Computed values

compound	symmetry	system	theory	remark	result	measured
rhombohedral Ga2PbBr6	R3	-4.5% (0001) biaxial strain, out-of-plane dimension fixed	HSE06+D3	-	mean distance to the closest neighbouring atom 2.459 Å; shortest Pb–neighbor distance in the first coordination shell 3.056 Å; longest Pb bond length in the first coordination shell 3.057 Å	-
α-As2Te3	C2/m	-	MS0	doubtful: it includes the strain energy of another functional's geometry	heat of formation 0.0 eV atom⁻¹	formation enthalpy = -9 kcal/mol (298 K)
hexagonal LiBeAs	P63/mmc	-	r²SCAN	-	mean atomic volume 16 Å³/atom	LiBeAs (P4/nmm): volume = 14.57 Å³/atom (diffraction)
orthorhombic Cu5Ga	Cmmm	-	vdW-DF2	-	density of states N(E) averaged over approximately EF ± 0.2 eV 0.315 states/eV per atom	-
trigonal CdZnTe2	P3m1	with the lattice vectors of PbZnTe2	rVV10	without LO-TO splitting	ω_max(Γ) 181 cm⁻¹	-
orthorhombic Sr2IrSnN2	Pmmm	-	r²SCAN	-	mass per unit volume 7.238 g/cm^3; mean distance to the closest neighbouring atom 2.232 Å; length of lattice vector a 3.739 Å; cell parameter along the b axis 4.438 Å; lattice parameter c 7.109 Å; average distance from the Sn site to its 2 nearest neighbors 2.219 Å	-
orthorhombic La2Ir	Pnnm	-	BEEF-vdW	-	density of states N(E) averaged over approximately EF ± 0.4 eV 1.031 states/eV per atom	-
tetragonal Be2SSe	I-42d	at 15 GPa	DD-r²SCANH	-	theoretical VBM–CBM gap 3.9 eV	-